Computed values

At the r²SCAN level, Y5S6 (#12) shows a mass density of 4.212 g/cm³, an average nearest-neighbor distance of 2.743 Å, a lattice parameter a of 6.761 Å, a unit-cell parameter b of 11.70 Å, a length of lattice vector c of 6.737 Å and an angle β between the conventional lattice vectors a and c of 109.5 °.
According to r²SCAN, ordered ScP0.2As0.8 (#71) has a mass density of 4.556 g/cm³, an average nearest-neighbor distance of 2.712 Å, a lattice parameter a of 3.851 Å, a unit-cell parameter b of 5.452 Å, a length of lattice vector c of 19.29 Å and an average distance from As to its 6 nearest neighbors of 2.733 Å.
According to r²SCAN, CaAgAuSiS4 (#5) has a mass density of 4.651 g/cm³, an average nearest-neighbor distance of 2.291 Å, an average distance from Au to its 2 nearest neighbors of 2.327 Å and an average distance from Ag to its 2 nearest neighbors of 2.468 Å.
According to r²SCAN, ordered Cd0.5Mg0.375Zn0.125S0.25Te0.75 (#8) has a mass density of 4.747 g/cm³, an average nearest-neighbor distance of 2.671 Å, a lattice parameter a of 30.11 Å, a unit-cell parameter b of 4.431 Å, a length of lattice vector c of 7.689 Å and an angle β between the conventional lattice vectors a and c of 104.8 °.
According to HSE06, orthorhombic bismuth metasilicate (#36) has a mass density of 7.767 g/cm³, an average nearest-neighbor distance of 1.882 Å, a lattice parameter a of 15.30 Å, a unit-cell parameter b of 5.488 Å, a length of lattice vector c of 5.357 Å and an average distance from Si to its 4 nearest neighbors of 1.634 Å. As measured, it has a = 15.19, c = 5.314 Å (on the paper's own axes).
According to HSE06, ordered Ba0.5Sr0.5InAlTe4 (#89) has a mass density of 4.947 g/cm³, an average nearest-neighbor distance of 2.796 Å, a lattice parameter a of 8.542 Å, a length of lattice vector c of 7.035 Å, an average distance from Ba to its 8 nearest neighbors of 3.601 Å and an average distance from Sr to its 8 nearest neighbors of 3.517 Å.
At the HSE06 level, Rb4K4Ag4AsP3 (Cm) shows a mass density of 3.705 g/cm³, an average nearest-neighbor distance of 2.945 Å, a lattice parameter a of 12.69 Å, a unit-cell parameter b of 12.23 Å, a length of lattice vector c of 7.884 Å and an angle β between the conventional lattice vectors a and c of 126.4 °.
At the HSE06 level, In2Al4AsPSb4 (Cm) shows a mass density of 4.529 g/cm³, an average nearest-neighbor distance of 2.605 Å, a lattice parameter a of 22.53 Å, a unit-cell parameter b of 4.306 Å, a length of lattice vector c of 7.451 Å and an angle β between the conventional lattice vectors a and c of 109.3 °.
According to r²SCAN, Sr4Ni4Sn2Si5Ge (Cm) has a mass density of 5.401 g/cm³, an average nearest-neighbor distance of 2.579 Å, a lattice parameter a of 8.815 Å, a unit-cell parameter b of 8.364 Å, a length of lattice vector c of 8.913 Å and an angle β between the conventional lattice vectors a and c of 104.3 °.
According to r²SCAN+D3(BJ), Pt2PdSe6 (#162) has a mass density of 8.805 g/cm³, an average nearest-neighbor distance of 2.513 Å, a lattice parameter a of 6.487 Å, a length of lattice vector c of 5.022 Å and an average distance from Se to its 3 nearest neighbors of 2.517 Å.
According to PBEsol, Ni2Cu4Sn7Sb (#6) has a mass density of 8.162 g/cm³, an average nearest-neighbor distance of 2.564 Å, a lattice parameter a of 7.272 Å, a unit-cell parameter b of 4.199 Å, a length of lattice vector c of 9.150 Å and an angle β between the conventional lattice vectors a and c of 105.3 °.
According to r²SCAN, Pd2AuCu4 (#63) has a mass density of 11.80 g/cm³, an average nearest-neighbor distance of 2.526 Å, a lattice parameter a of 4.004 Å, a unit-cell parameter b of 23.24 Å, a length of lattice vector c of 4.018 Å and an average distance from Au to its 13 nearest neighbors of 2.810 Å.
According to r²SCAN, ordered Cs0.5Rb0.5InBr2 (#5) has a mass density of 3.927 g/cm³, an average nearest-neighbor distance of 3.088 Å, a lattice parameter a of 10.35 Å, a unit-cell parameter b of 9.355 Å, a length of lattice vector c of 8.203 Å and an angle β between the conventional lattice vectors a and c of 125.2 °.
At the r²SCAN level, ordered Na0.5Li0.5Ta0.25Nb0.75Te2 (#8) shows a mass density of 6.634 g/cm³, an average nearest-neighbor distance of 2.865 Å, a lattice parameter a of 31.49 Å, a unit-cell parameter b of 3.802 Å, a length of lattice vector c of 6.586 Å and an angle β between the conventional lattice vectors a and c of 102.1 °.
At the HSE06 level, Ba2PbZr3O9 (#5) shows a mass density of 6.769 g/cm³, an average nearest-neighbor distance of 2.189 Å, a lattice parameter a of 10.24 Å, a unit-cell parameter b of 5.951 Å, a length of lattice vector c of 7.242 Å and an angle β between the conventional lattice vectors a and c of 90.06 °.
At the r²SCAN level, ZrNi5Pt3 (#44) shows a mass density of 13.40 g/cm³, an average nearest-neighbor distance of 2.594 Å, a lattice parameter a of 3.719 Å, a unit-cell parameter b of 8.096 Å, a length of lattice vector c of 7.984 Å and an average distance from Pt to its 12 nearest neighbors of 2.667 Å.
According to r²SCAN, Zr4RuPt3Ge4 (#6) has a mass density of 10.91 g/cm³, an average nearest-neighbor distance of 2.605 Å, a lattice parameter a of 6.679 Å, a unit-cell parameter b of 3.998 Å, a length of lattice vector c of 7.651 Å and an angle β between the conventional lattice vectors a and c of 90.39 °.
According to PBEsol, NdIrInAlGa3 (#69) (remark: not the ground state) has a mass density of 8.569 g/cm³, an average nearest-neighbor distance of 2.695 Å, a lattice parameter a of 8.802 Å, a unit-cell parameter b of 8.812 Å, a length of lattice vector c of 13.74 Å and an average distance from Ga to its 3 nearest neighbors of 2.596 Å.
At the r²SCAN level, Pt9LiAg2 (#164) shows a mass density of 17.96 g/cm³, an average nearest-neighbor distance of 2.750 Å, a lattice parameter a of 5.561 Å, a length of lattice vector c of 6.831 Å, an average distance from Ag to its 12 nearest neighbors of 2.796 Å and an average distance from Li to its 12 nearest neighbors of 2.759 Å.
At the r²SCAN level, Hg4Zn5CdS6Te4 (Cm) shows a mass density of 6.177 g/cm³, an average nearest-neighbor distance of 2.480 Å, a lattice parameter a of 34.66 Å, a unit-cell parameter b of 4.175 Å, a length of lattice vector c of 7.241 Å and an angle β between the conventional lattice vectors a and c of 93.94 °.
At the PBEsol level, ordered BaCoSi0.25Ge0.75 (#107) shows a mass density of 5.578 g/cm³, an average nearest-neighbor distance of 2.598 Å, a lattice parameter a of 5.610 Å, a length of lattice vector c of 19.51 Å, an average distance from Si to its 4 nearest neighbors of 2.241 Å and an average distance from Ge to its 4 nearest neighbors of 2.322 Å.
At the r²SCAN level, YNbSe4 (I41/a) shows a mass density of 5.201 g/cm³, an average nearest-neighbor distance of 2.511 Å, a lattice parameter a of 6.593 Å, a length of lattice vector c of 14.62 Å and an average distance from Nb to its 4 nearest neighbors of 2.421 Å.
According to r²SCAN, ordered PbGe4Se1.5S0.5Te3 (#8) has a mass density of 6.146 g/cm³, an average nearest-neighbor distance of 2.724 Å, a lattice parameter a of 34.18 Å, a unit-cell parameter b of 4.148 Å, a length of lattice vector c of 7.796 Å and an angle β between the conventional lattice vectors a and c of 96.98 °.
According to r²SCAN+D3(BJ), NbTe2Se (#6) has a mass density of 6.926 g/cm³, an average nearest-neighbor distance of 2.738 Å, a lattice parameter a of 5.924 Å, a unit-cell parameter b of 3.568 Å, a length of lattice vector c of 9.834 Å and an angle β between the conventional lattice vectors a and c of 99.90 °.
At the r²SCAN level, Zr2Ru3NiGe3 (Amm2) shows a mass density of 9.024 g/cm³, an average nearest-neighbor distance of 2.546 Å, a lattice parameter a of 3.683 Å, a unit-cell parameter b of 11.20 Å, a length of lattice vector c of 6.801 Å and an average distance from Ge to its 9 nearest neighbors of 2.635 Å.
According to PBEsol, ordered Li2Si0.5Ge0.5S3 (#8) has a mass density of 2.264 g/cm³, an average nearest-neighbor distance of 2.224 Å, a lattice parameter a of 6.737 Å, a unit-cell parameter b of 11.42 Å, a length of lattice vector c of 6.738 Å and an angle β between the conventional lattice vectors a and c of 114.8 °.
According to PBEsol, Np4S3O (#221) has a mass density of 11.94 g/cm³, an average nearest-neighbor distance of 2.641 Å, a lattice parameter a of 5.283 Å, an average distance from S to its 6 nearest neighbors of 2.641 Å and an average distance from O to its 6 nearest neighbors of 2.641 Å.
At the r²SCAN level, Cu12Ga3Ge (Fmm2) shows a mass density of 8.875 g/cm³, an average nearest-neighbor distance of 2.564 Å, a lattice parameter a of 8.369 Å, a unit-cell parameter b of 10.36 Å, a length of lattice vector c of 9.014 Å and an average distance from Ge to its 12 nearest neighbors of 2.589 Å.
According to r²SCAN, Sr3Zn6Al3SiGe2 (#5) has a mass density of 5.053 g/cm³, an average nearest-neighbor distance of 2.688 Å, a lattice parameter a of 5.988 Å, a unit-cell parameter b of 11.10 Å, a length of lattice vector c of 9.426 Å and an angle β between the conventional lattice vectors a and c of 107.5 °.
At the r²SCAN level, Fe6AlGa2B6 (#12) shows a mass density of 6.877 g/cm³, an average nearest-neighbor distance of 2.000 Å, a lattice parameter a of 6.446 Å, a unit-cell parameter b of 10.91 Å, a length of lattice vector c of 4.088 Å and an angle β between the conventional lattice vectors a and c of 107.9 °.
At the r²SCAN level, Zr4Ru3Rh (#38) shows a mass density of 9.025 g/cm³, an average nearest-neighbor distance of 2.686 Å, a lattice parameter a of 4.480 Å, a unit-cell parameter b of 3.257 Å, a length of lattice vector c of 19.44 Å and an average distance from Rh to its 11 nearest neighbors of 2.945 Å.
According to r²SCAN, La2Cu3Pd3Al (#1) has a mass density of 8.260 g/cm³, an average nearest-neighbor distance of 2.638 Å, a lattice parameter a of 5.565 Å, a unit-cell parameter b of 5.642 Å, a length of lattice vector c of 5.911 Å and a mean shortest distance from Pd to any other atom of 2.611 Å.